DFT results

PBE gives hexagonal Fe3TlSe3 in No. 176 (ferromagnetic configuration) a formation energy of -0.28 eV per atom. PBEsol predicts that trigonal AlVC2 in No. 156 has a formation energy of 0.15 eV per atom. As measured, Cu2SnS3 (Cc) has a formation enthalpy of -264 kJ/mol (from its formation enthalpy from sulphides). PBE gives monoclinic dicopper tin trisulfide a formation energy of -0.33 eV per atom. PBEsol gives orthorhombic Sr4BiSb in No. 63 a formation energy of -0.84 eV per atom.